Simulation summary

Task: estimate the B3LYP result for matlockite-type BaClF in P4/nmm.
Answer: elastic stiffness c33 57.5 GPa, elastic stiffness c44 18.5 GPa and elastic stiffness c66 20.3 GPa
As measured, it has a C33 of 65.6 GPa (sound velocities), a C44 of 20.4 GPa (sound velocities) and a C66 of 23.8 GPa (sound velocities).

Task: estimate the rev-vdW-DF2 result for rock-salt BaO in Fm-3m.
Answer: elastic stiffness c33 133 GPa, elastic stiffness c44 34.3 GPa and elastic stiffness c66 34.3 GPa
Experimentally, BaO (Fm-3m) has a C44 of 35.5 GPa (single crystal, 293 K, ultrasonic).

Task: estimate the GGA-PBE result for hcp Ho in P63/mmc.
Answer: elastic stiffness c33 86.5 GPa, elastic stiffness c44 27.3 GPa and elastic stiffness c66 28.0 GPa
In the lab, it shows a C33 of 79.6 GPa (single crystal) and a C44 of 25.92 GPa (α, hcp, single crystal, 300 K, adiabatic).

Task: estimate the r2SCAN+D4 result for HoPO4 in I41/amd.
Answer: elastic stiffness c33 397 GPa, elastic stiffness c44 82.7 GPa and elastic stiffness c66 19.3 GPa

Task: estimate the vdW-DF-cx result for wurtzite ZnO in P63mc.
Answer: elastic stiffness c33 210 GPa, elastic stiffness c44 34.5 GPa and elastic stiffness c66 37.6 GPa
In experiments on ZnO (P63mc), the C33 is 210.9 GPa (single crystal, 300 K), the C44 is 42.3 GPa (single crystal) and the C66 is 44.6 GPa (wurtzite).

Q: What does rVV10 give for HgTe in F-43m?
A: The elastic stiffness c33 is 43.3 GPa, the elastic stiffness c44 is 16.5 GPa and the elastic stiffness c66 is 16.5 GPa.
In the lab, HgTe (F-43m) shows a C44 of 21.16 GPa (single crystal, 290 K, ultrasonic).

Q: What does OFR2 give for W in Im-3m?
A: The elastic stiffness c33 is 552 GPa, the elastic stiffness c44 is 151 GPa and the elastic stiffness c66 is 151 GPa.
When W (Im-3m) is measured, the C44 is 160.8 GPa (bcc, 298 K).

Task: estimate the r²SCAN result for InP.
Answer: elastic stiffness c33 97.0 GPa, elastic stiffness c44 45.6 GPa and elastic stiffness c66 45.6 GPa
In experiments on it, the C44 is 46 GPa.

Task: estimate the MS2 result for RTP (RbTiO(PO4)).
Answer: elastic stiffness c33 174 GPa, elastic stiffness c44 57.4 GPa and elastic stiffness c66 47.3 GPa

Task: estimate the DFT-LDA result for LiCaAlF6 in P-31c.
Answer: elastic stiffness c33 118 GPa, elastic stiffness c44 58.4 GPa and elastic stiffness c66 39.8 GPa

Q: What does AM05 give for chalcopyrite CuAlS2 in I-42d?
A: The elastic stiffness c33 is 122 GPa, the elastic stiffness c44 is 50.7 GPa and the elastic stiffness c66 is 49.9 GPa.

Q: What does r²SCAN give for GdPdBi in F-43m?
A: The elastic stiffness c33 is 138 GPa, the elastic stiffness c44 is 40.7 GPa and the elastic stiffness c66 is 40.7 GPa.

Q: What does HSE give for Ge?
A: The elastic stiffness c33 is 128 GPa, the elastic stiffness c44 is 68.8 GPa and the elastic stiffness c66 is 68.8 GPa.
Measurements on it find a C44 of 67 GPa (cubic, single crystal, 298 K, adiabatic).

Q: What does revPBE+D3 give for CeCu2Si2 in I4/mmm?
A: The elastic stiffness c33 is 221 GPa, the elastic stiffness c44 is 109 GPa and the elastic stiffness c66 is 84.7 GPa.

Q: What does BLYP give for ZnSO4·7H2O in P212121?
A: The elastic stiffness c33 is 29.3 GPa, the elastic stiffness c44 is 10.2 GPa and the elastic stiffness c66 is 16.2 GPa.

Q: What does MS2 give for Pb in Fm-3m?
A: The elastic stiffness c33 is 58.6 GPa, the elastic stiffness c44 is 20.7 GPa and the elastic stiffness c66 is 20.7 GPa.
Experimentally, Pb (Fm-3m) has a C44 of 14.4 GPa (fcc, single crystal, 298 K).

Task: estimate the DFT-LDA result for orthorhombic Bi2S3.
Answer: elastic stiffness c33 78.1 GPa, elastic stiffness c44 36.8 GPa and elastic stiffness c66 14.9 GPa

Task: estimate the HSEsol result for sillenite Bi12GeO20.
Answer: elastic stiffness c33 137 GPa, elastic stiffness c44 26.9 GPa and elastic stiffness c66 26.9 GPa
Experimentally, it has a C44 of 25.5 GPa (cubic, single crystal).

Task: estimate the HSE06+D3 result for Mo.
Answer: elastic stiffness c33 588 GPa, elastic stiffness c44 135 GPa and elastic stiffness c66 135 GPa
When it is measured, the C44 is 110 GPa (bcc).

Q: What does revPBE+D3 give for tetragonal zircon BiVO4?
A: The elastic stiffness c33 is 260 GPa, the elastic stiffness c44 is 34.8 GPa and the elastic stiffness c66 is 7.3 GPa.

Task: estimate the B3LYP result for LuNi2B2C in I4/mmm.
Answer: elastic stiffness c33 262 GPa, elastic stiffness c44 58.7 GPa and elastic stiffness c66 109 GPa
Measurements on it find a C33 of 306.8 GPa (77 K, ultrasonic phase method), a C44 of 59.7 GPa (77 K, ultrasonic phase method) and a C66 of 157.1 GPa (77 K, ultrasonic phase method).

Q: What does r2SCAN+U give for UO2 in Fm-3m?
A: The elastic stiffness c33 is 379 GPa, the elastic stiffness c44 is 65.4 GPa and the elastic stiffness c66 is 65.4 GPa.
Experimentally, it has a C44 of 64.1 GPa (single crystal, 300 K).

Q: What does BLYP give for cubic Hf3N4 in I-43d?
A: The elastic stiffness c33 is 222 GPa, the elastic stiffness c44 is 33.9 GPa and the elastic stiffness c66 is 33.9 GPa.

Q: What does vdW-DF-cx give for Cs2AgBiCl6 double perovskite in Fm-3m?
A: The elastic stiffness c33 is 48.7 GPa, the elastic stiffness c44 is 8.6 GPa and the elastic stiffness c66 is 8.6 GPa.
Experiment gives Cs2AgBiCl6 (Fm-3m) a C44 of 8.6 GPa (give or take 1, at 293 K, by Brillouin light scattering, on a single crystal).

Task: estimate the HSEsol result for CsCl-type LaAg in Pm-3m.
Answer: elastic stiffness c33 79.4 GPa, elastic stiffness c44 26.0 GPa and elastic stiffness c66 26.0 GPa
In experiments on it, the C44 is 20.9 GPa (270 K, elastic constant measurement).

Task: estimate the vdW-DF-cx result for cubic perovskite KZnF3.
Answer: elastic stiffness c33 132 GPa, elastic stiffness c44 34.2 GPa and elastic stiffness c66 34.2 GPa
As measured, KZnF3 (Pm-3m) has a C44 of 38.1 GPa.

Q: What does OFR2 give for Tl in P63/mmc?
A: The elastic stiffness c33 is 56.2 GPa, the elastic stiffness c44 is 7.9 GPa and the elastic stiffness c66 is 3.5 GPa.
Measurements on Tl (P63/mmc) find a C33 of 52.8 GPa (single crystal, 300 K, ultrasonic pulse-echo), a C44 of 7.3 GPa (hcp, 300 K) and a C66 of 2.7 GPa (hcp, 300 K).

Q: What does vdW-DF-cx give for B20 CoSi in P213?
A: The elastic stiffness c33 is 393 GPa, the elastic stiffness c44 is 126 GPa and the elastic stiffness c66 is 126 GPa.
In experiments on it, the C44 is 115.9 GPa (single crystal, 300 K).

Task: estimate the RPBE result for half-Heusler ZrNiSn.
Answer: elastic stiffness c33 219 GPa, elastic stiffness c44 64.4 GPa and elastic stiffness c66 64.4 GPa

Task: estimate the PBE0 result for pseudobrookite-type MgTi2O5.
Answer: elastic stiffness c33 276 GPa, elastic stiffness c44 83.8 GPa and elastic stiffness c66 57.6 GPa

Q: What does revPBE+D3 give for B1 PbSe?
A: The elastic stiffness c33 is 142 GPa, the elastic stiffness c44 is 16.1 GPa and the elastic stiffness c66 is 16.1 GPa.
Experiment gives it a C44 of 15.9 GPa (rock salt, 298 K).

Q: What does revPBE give for cubic perovskite BaZrO3?
A: The elastic stiffness c33 is 273 GPa, the elastic stiffness c44 is 82.0 GPa and the elastic stiffness c66 is 82.0 GPa.